Simulation summary

* rhombohedral Al1 In3 Sb4 in No. 160: GGA-PBEsol ΔHf -0.07 eV per atom
* tetragonal Co3 Cu3 Pt2 in No. 99, -2% biaxial strain in the (001) plane: SevenNet-l3i5 (machine-learned potential) strain energy 7.128 meV/atom, direction-averaged in-plane stress σip (positive for tension) -4.654 GPa
* orthorhombic Al3 Co1 Cu2 in No. 42: SCAN calculated band-gap energy 0.00 eV
* monoclinic Ag1 Au3 Cu2 Sn2 in No. 6: PET-MAD-S 1.6 (machine-learned potential) lowest zone-centre optic mode frequency (negative when imaginary) 31.02 cm-1
* trigonal S1 Se1 Sn1 in No. 164: PBE0@PBE calculated Eg (direct) 2.440 eV
* hexagonal F1 H4 N1 in No. 186, -1% biaxial strain in the (0001) plane: DFT-LDA strain energy 0.201 meV/atom, direction-averaged in-plane stress σip (positive for tension) -0.369 GPa
* monoclinic As3 Sb1 in No. 6, +0.8% uniaxial strain along [001]: PET-OMat-S (machine-learned potential) mean atomic volume 24.9 Å³ per atom
* tetragonal Mn6 N2 Pt1 Ta1 in No. 123: PET-OMat-S (machine-learned potential) (remark: without LO-TO splitting) maximum zone-center phonon frequency (no LO-TO splitting) 602 cm-1
* cubic Fe1 Si1 in No. 221: GGA-PBE Fermi velocity averaged over the Fermi surface 2.018 10⁵ m/s
* monoclinic Al4 As2 P1 Sb1 in No. 6: MACE-MPA-0 (machine-learned potential) mean atomic volume 23.9 Å³ per atom
* GeSi2N4 in R3m, -2.4% uniaxial strain along [1-100]: GGA-PBE calculated Eg (direct) 2.551 eV
* Pb3SeO6 in Cmcm, at 3 GPa: DFT-LDA calculated band-gap energy 1.70 eV
* tetragonal O9 Pb3 Ti2 Zr1 in No. 123: r²SCAN calculated band-gap energy 1.98 eV
* monoclinic Cd1 Mg3 O8 Zn4 in No. 6: MACE-MPA-0 (machine-learned potential) mean atomic volume 12.8 Å³ per atom
* δ-WN in P-6m2: PET-OMat-S (machine-learned potential) mean atomic volume 10.4 Å³ per atom [observed: volume 10.23 Å³/atom (diffraction)]
* tetragonal Ag1 Bi1 Se2 in No. 123: GGA-PBEsol (remark: doubtful) Fermi velocity averaged over the Fermi surface 3.910 10⁵ m/s
* cubic Mn1 Si2 in No. 225: revPBE near-Fermi-level density of states (DOS, window half-width ≈ 0.2 eV) 0.661 states/eV per atom, Fermi velocity averaged over the Fermi surface 4.761 10⁵ m/s, spin polarization near EF -33.13 %, maximum site-projected spin moment 1.608 μ_B
* orthorhombic Ge1 O6 Si2 in No. 21: rev-vdW-DF2 calculated Eg (direct) 4.582 eV
* orthorhombic Hf1 Si4 Ti3 in No. 47, at 7.5 GPa: SCAN calculated band-gap energy 0.00 eV
* α-SnO: DFT-LDA near-Fermi-level density of states (DOS, window half-width ≈ 0.2 eV) 0.046 states/eV per atom
* hexagonal Ca1 Cd2 in No. 191: MACE-MPA-0 (machine-learned potential) ΔHf -0.34 eV per atom
* orthorhombic Ge7 Si1 in No. 35, +2% biaxial strain in the (001) plane: GFN1-xTB (tight binding) strain energy 7.067 meV/atom, direction-averaged in-plane stress σip (positive for tension) 2.361 GPa
* orthorhombic Ir1 Mo1 O5 in No. 38, -1.6% biaxial strain in the (001) plane: GGA-PBE (remark: doubtful) near-Fermi-level density of states (DOS, window half-width ≈ 0.2 eV) 0.250 states/eV per atom
* orthorhombic Al1 Mo1 in No. 65, +4.5% uniaxial strain along [100]: PET-OMat-S (machine-learned potential) mean atomic volume 15.4 Å³ per atom